Simulation summary

FeNiHf2O6 (No. 146) was studied in vdW-DF-C09, where its maximum local spin moment equals 3.659 μ_B.
TiO2(B) (C2/m) (+2.25% shear strain between [001] and [010]) was studied in DFT-HSE06, where its average nearest-neighbour interatomic distance equals 1.843 Å, its shortest Ti nearest-neighbour distance equals 1.753 Å and its longest Ti–X distance (X = first-shell neighbor) equals 2.119 Å.
Co5Te8 (C2/m) was studied in PET-OMat-S (machine-learned potential), where its bulk modulus K equals 58 GPa.
Within HSE06+D3, C16H4Br4N4 (No. 2) (+2.4% isotropic strain within the (100) plane) is found to have a longest Br–X distance (X = first-shell neighbor) of 1.874 Å and a lattice strain perpendicular to the (100) planes of -2.756 %.
Within PET-OMat-S (machine-learned potential), MnRePt6Ni (No. 42) is found to have a lowest zone-center optical phonon frequency (negative if imaginary) of 79.04 cm⁻¹.
thortveitite-type Y2Si2O7 was studied in DFT-r2SCAN, where its atomic volume equals 13.0 Å^3/atom. In the lab, it shows a volume of 12.92 Å³/atom (280 K, diffraction).
Within HSE06+D3, rhombohedral Sb2Te3 (No. 166) (strained +3.38% in shear between [1-100] and [0001]) is found to have an average nearest-neighbour interatomic distance of 3.009 Å, a shortest Te nearest-neighbour distance of 2.976 Å and a longest Te–X distance (X = first-shell neighbor) of 3.151 Å.
Within DFT (LDA), MnAgCuAl (No. 216) (+1% isotropic strain within the (001) plane) is found to have a calculated energy band gap of 0.00 eV.
Within DFT-PBEsol, Ca3Mn2CoRu3P6 (No. 22) is found to have an enthalpy of formation of -0.91 eV per atom.
Within DFT-PBEsol, NbRhPtPd (No. 99) (with the lattice vectors of CrRhPtPd) is found to have a calculated energy band gap of 0.00 eV.
Within DFT-r2SCAN, rhombohedral perovskite LaCoO3 (-1% isotropic strain within the (0001) plane) is found to have an a-axis lattice constant of 5.374 Å, a unit-cell edge length c of 13.07 Å, a mass per unit volume of 7.494 g/cm³, an average nearest-neighbour interatomic distance of 2.013 Å, a shortest Co nearest-neighbour distance of 1.917 Å and a longest Co–X distance (X = first-shell neighbor) of 1.917 Å. As measured, unstrained LaCoO3 (R-3c) has a density of 7280 kg/m³, or 7.28 g/cm³ (298 K, from lattice constants). As measured, unstrained LaCoO3 (trigonal perovskite, R-3c) has a = 5.444, c = 13.096 Å.
Within DFT-PBEsol, CdMg7S6Se2 (No. 156) (+1% isotropic strain within the (0001) plane) is found to have a direction-averaged hole mass m_h (harmonic mean) of 0.647 mₑ, a strain energy of 1.317 meV per atom and a mean in-plane stress σ_∥ (positive = tensile) of 0.938 GPa.
Within MN15-L, Ca2Pt2Al (No. 71) (uniaxial strain ε = +1.5% along [001]) is found to have an average DOS within approximately ±0.2 eV of the Fermi level of 0.416 states/eV per atom.
CoCu (No. 5) was studied in rSCAN, where its calculated energy band gap equals 0.00 eV.
VPtPdCu (No. 216) was studied in DFT (LDA), where its average DOS within approximately ±0.2 eV of the Fermi level equals 1.233 states/eV per atom and its average Fermi velocity equals 1.967 10⁵ m/s.
Mn2IrCo3Ga2 (No. 115) was studied in rev-vdW-DF2, where its average DOS within approximately ±0.2 eV of the Fermi level equals 0.576 states/eV per atom, its spin polarization near the Fermi level equals 76.34 % and its maximum local spin moment equals 2.804 μ_B.
Within PET-OMat-S (machine-learned potential), TaVCo4Mo2 (No. 115) is found to have an atomic volume of 13.0 Å^3/atom.
double perovskite LiLa2OsO6 was studied in DFT-HSE06, where its net magnetization equals 0.30 μB/atom.
LiZnSeH (No. 166) was studied in TASK, where its calculated energy band gap equals 3.87 eV.
C4H5NO3 (No. 19) (under an applied pressure of 4 GPa) was studied in MS1 (remark: doubtful), where its direction-averaged hole mass m_h (harmonic mean) equals 7.653 mₑ.
B3Al4As6Bi (No. 44) was studied in DFT-r2SCAN, where its calculated energy band gap equals 0.00 eV.
Within DFT-r2SCAN, CO2 (No. 64) (under an applied pressure of 1 GPa) is found to have a m_e* of 0.70 mₑ.
Within DFT-PBEsol, Ni3Co2 (No. 15) (remark: without LO-TO splitting) is found to have a highest phonon wavenumber at q = 0 (without LO–TO splitting) of 311 cm⁻¹.
LiAu4 (No. 71) was studied in DFT-HSE06 (remark: doubtful: it includes the strain energy of another functional's geometry), where its enthalpy of formation equals -0.23 eV per atom.